monoclinic Y4SeTe5 (C2/m, #12), biaxial ε_∥ = +2.4%, (010) plane / MACE-MPA-0 (machine-learned potential) / average volume per atom 35.8 Å3/atom
orthorhombic La2SbSe (Imma, #74) / PET-OMat-S (machine-learned potential) / average volume per atom 31.8 Å3/atom
cubic NbCo2Ir (Fm-3m, #225), lattice parameters set to NbCo2Al values / LDA / density of states N(E) averaged over approximately E_F ± 0.2 eV 1.947 states/eV per atom / mean magnitude of the group velocity on the Fermi surface 1.793 10⁵ m/s / spin polarization near the Fermi level -64.04 % / maximum local spin moment 0.727 Bohr magnetons
monoclinic Cd6S2SeTe3 (Cm, #8), biaxial ε_∥ = +1%, (001) plane / GGA-PBEsol / directionally averaged hole effective mass (harmonic mean) 0.131 m_e / energy relative to the unstrained structure 0.938 meV atom⁻¹ / ⟨σ_∥⟩ (tension positive) 0.528 GPa
monoclinic AsSe (P21/c, #14), under uniaxial strain of +2% in the [010] direction / MACE-MPA-0+D3(BJ) (machine-learned potential) / energy relative to the unstrained structure 0.608 meV atom⁻¹ / uniaxial stress (tension positive) 0.260 GPa
orthorhombic SnGe6Se3S2Te2 (Imm2, #44), 4 GPa / SOGGA11 / average volume per atom 21.0 Å3/atom
monoclinic BaMg2 (C2/c, #15) / BEEF-vdW / average volume per atom 35.8 Å3/atom [lab value: BaMg2 (P63/mmc): volume 34.16 Å³/atom (diffraction)]
RbMg4Sb3 (P4/mmm) / QSGW / calculated minimum direct energy gap 1.871 eV
tetragonal BeAg2GeS4 (I-42m, #121), lattice parameters set to BeAg2SnS4 values / GGA-PBEsol / calculated minimum direct energy gap 0.465 eV
monoclinic Li5AsO5 (C2/m, #12) / r²SCAN (remark: doubtful) / directionally averaged hole effective mass (harmonic mean) 2.340 m_e
rhombohedral Li4CuBr5 (R3m, #160), under uniaxial strain of -1% in the [11-20] direction / HSE / average volume per atom 24.6 Å3/atom
rhombohedral InGaBi2 (R3m, #160), lattice parameters set to InGaSb2 values / GGA-PBEsol / density of states N(E) averaged over approximately E_F ± 0.4 eV 0.116 states/eV per atom
Sc2InS (R-3m), +3% uniaxial strain along [1-100], other dimensions held / r²SCAN+D3(BJ)-ATM / density of states N(E) averaged over approximately E_F ± 0.2 eV 0.488 states/eV per atom / mean magnitude of the group velocity on the Fermi surface 4.010 10⁵ m/s / energy relative to the unstrained structure 7.830 meV atom⁻¹ / uniaxial stress (tension positive) 3.890 GPa
cubic TiNi5 (F-43m, #216) / HSE / calculated E_gap 0.00 eV
rhombohedral Rh (R-3m, #166), 6 GPa / r²SCAN / volumetric change -2.010 %
Sr4TaVN2O6 (Amm2) / HSE / density 5.936 g cm⁻³ / mean nearest-neighbour distance 2.062 Å / a-axis length 5.584 Å / b-axis length 12.47 Å / c lattice constant 5.674 Å / ⟨d⟩ from the V site to its 6 NNs 1.973 Å
Ga2SiO5 (Cmcm) / SevenNet-l3i5 (machine-learned potential) / enthalpy of formation -2.07 eV atom⁻¹
monoclinic CrMn2Cl6 (C2/m, #12) / LDA / maximum local spin moment 4.580 Bohr magnetons
Ba4PtSeI2 (P2/m) / r²SCAN / ⟨d⟩ from the Se site to its 6 NNs 3.286 Å
anticotunnite Li2O, under uniaxial strain of +0.75% in the [001] direction / HSE / maximum distance from O to its first-shell neighbors 2.052 Å / avg. transverse strain ε_T -0.136 %
tetragonal Mn4FePtNi4 (P4mm, #99) / PBEsol+SOC / net spin moment 2.03 μ_B/atom
L12 TiPt3 (Pm-3m), -3% uniaxial strain along [110], other dimensions held / PBEsol+D3(BJ) (remark: doubtful) / density of states N(E) averaged over approximately E_F ± 0.2 eV 0.461 states/eV per atom / mean magnitude of the group velocity on the Fermi surface 2.620 10⁵ m/s
trigonal CoNiCl6 (P-31m, #162) / BEEF-vdW (remark: doubtful: the average over energy may be far from the value at the Fermi level itself, and can even change the other way) / density of states N(E) averaged over approximately E_F ± 0.4 eV 0.492 states/eV per atom
tetragonal PtS (P42/mmc, #131) / GW (G0W0@PBE) / calculated E_gap 1.09 eV [lab value: optical gap 0.8 eV (tetragonal, B17, polycrystal)]